DFT results

LDA run on MnFeBr4, free-standing 2D crystal, uniaxial strain ε_yy = +2%, y in-plane and ⊥ shortest lattice vector finished: work function = 5.6 eV
PBE+U run on Li4Co3WO8 (space group R-3m) finished: lattice constant a = 6.059 Å, lattice constant c = 14.56 Å
PBE run on perovskite KNiF3 finished: density = 3.852 g/cm³, mean distance to the nearest neighbour = 2.196 Å, lattice constant a = 4.056 Å, mean distance from the Ni site to its 6 nearest neighbours = 2.028 Å; vs experiment: density 3.986 g/cm³ (cubic perovskite, 298 K, X-ray density), a = 4.012 Å (perovskite, cubic or pseudocubic cell)
TPSS run on BiSbSTe2, free-standing 2D crystal, isotropic in-plane strain of +1% finished: ionization energy = 5.3 eV
MACE-MPA-0 (machine-learned potential) run on Co2IrPd2Si5 (space group P4mm) (remark: doubtful: it relaxed to a cell whose proportions differ from the given one's by over 8%) finished: volume = 13 Å³/atom
HSE06@PBE run on HgZn5Te6 (space group Cm) finished: theoretical band gap = 1.6 eV
PET-MAD-S 1.6 (machine-learned potential) run on rutile MgF2 (space group P42/mnm) finished: volume = 11 Å³/atom; vs experiment: volume 10.88 Å³/atom (diffraction)
PBE run on HfSnSe4 (space group P-4m2) finished: density of states within about 0.2 eV of the Fermi level = 0.215 states/eV per atom
PBE run on Sc5Al3N8 (space group Pm), -0.8% (001) biaxial strain finished: energy relative to the unstrained cell = 2.272 meV/atom, mean in-plane stress, positive in tension = -4.204 GPa
Stillinger-Weber (force field) run on CdZnS2 (space group R3m) (remark: without LO-TO splitting) finished: top optical phonon = 449 cm-1
HSE06@PBE run on Ba2LaTaO6 (space group Pmm2), at 8 GPa finished: theoretical band gap = 3.5 eV
MACE-MPA-0 (machine-learned potential) run on MnSiN2 (space group Pna2_1) finished: volume = 11 Å³/atom; vs experiment: volume 10.83 Å³/atom (diffraction)
r²SCAN run on NaHSeO4 (space group P2_1/c), +2.4% axial strain along [001] at fixed cross-section finished: theoretical band gap = 4.4 eV
LDA run on Sr2HfSnO6 (space group P4/m), +2% (001) biaxial strain finished: volume = 13 Å³/atom
MACE-MPA-0 (machine-learned potential) run on NaBiTe2 (space group I4_1/amd) finished: lowest optical phonon at the zone centre (negative if imaginary) = -59.90 cm⁻¹
PBEsol run on Ru8CuAl7 (space group I4/mmm) finished: density of states within about 0.4 eV of the Fermi level = 0.830 states/eV per atom
r2SCAN+D3(BJ) run on ZnAl2SiO6 (space group I4/m) finished: energy of formation = -2.1 eV/atom
PBE run on Sc2ZnSn (space group P4/mmm) finished: density of states within about 0.2 eV of the Fermi level = 0.616 states/eV per atom, mean Fermi velocity = 3.162 10⁵ m/s
AM05 run on HfO2 (space group P42/nmc) (remark: doubtful: the result may have an error that comes from the set-up or the analysis) finished: mean electron mass = 0.82 m_e
PET-MAD-S 1.6 (machine-learned potential) run on TaNbN2 (space group Imm2) finished: energy of formation = -1.3 eV/atom
r²SCAN run on LiAlO2 (space group P4_12_12), +0.8% (001) biaxial strain finished: hole mass (harmonic mean over directions) = 2.595 m_e
r²SCAN run on RbK2Fe3F9 (space group P63/mmc) finished: net moment = 0.5 μB/atom
rev-vdW-DF2 run on WV3Si2Ge2 (space group Pm), [010], [100] shear strain component = +4.5% finished: theoretical band gap = 0.0 eV
LDA run on CdGeAs2 (space group R3m), at 12 gigapascals finished: density of states within about 0.2 eV of the Fermi level = 0.237 states/eV per atom, mean Fermi velocity = 4.761 10⁵ m/s